Computed values

Within rSCAN, CsLaO2 (P6_3/mmc, No. 194) is found to have a theoretical band gap of 3.31 eV.
Within BEEF-vdW, beta-cristobalite silica (I-42d, No. 122) (-0.8% biaxial strain in the (001) plane) is found to have a theoretical band gap of 5.81 eV. Experimentally, unstrained SiO2 (phase not stated) has a band gap of 8.8 eV (approximate value).
Sr2Bi2O7 (Imma) was studied in r2SCAN+D4, where its theoretical band gap equals 0.83 eV.
ordered PbS0.25Se0.5Te0.25 (R3m, No. 160) (+3% biaxial strain in the (11-20) plane) was studied in HSE06, where its theoretical band gap equals 0.94 eV.
Within HSE06, NiSn2 (Fm-3m) is found to have a theoretical band gap of 0.00 eV.
Within r2SCAN+SOC, KNS3 (R3m) is found to have a theoretical band gap of 0.00 eV.
Within HISS, ordered In0.8Al0.2Sb (I-4m2, No. 119) (+0.75% shear strain between [110] and [001]) is found to have a theoretical band gap of 1.06 eV.
Within HLE17, tetragonal lanthanum niobate is found to have a theoretical band gap of 3.16 eV. In the lab, LaNbO4 (monoclinic fergusonite, C2/c) shows a band gap of 4.35 eV (powder, UV-vis diffuse reflectance).
Within r2SCAN, ordered In0.75Ga0.25P0.75As0.25 (Pm, No. 6) (-2.25% biaxial strain in the (001) plane, other dimensions held) is found to have a theoretical band gap of 1.04 eV.
Within LDA, zinc oxide (ZnO) (F-43m, No. 216) is found to have a theoretical band gap of 0.62 eV. In experiments on it, the band gap is 3.27 eV (zinc blende).
Within LDA (VWN), vanadium tetraphosphide (VP4) (C2/c, No. 15) is found to have a theoretical band gap of 0.00 eV.
Ge3Se4O2 (P1, No. 1) (-2.4% biaxial strain in the (010) plane) was studied in DD-r2SCANH, where its theoretical band gap equals 2.56 eV.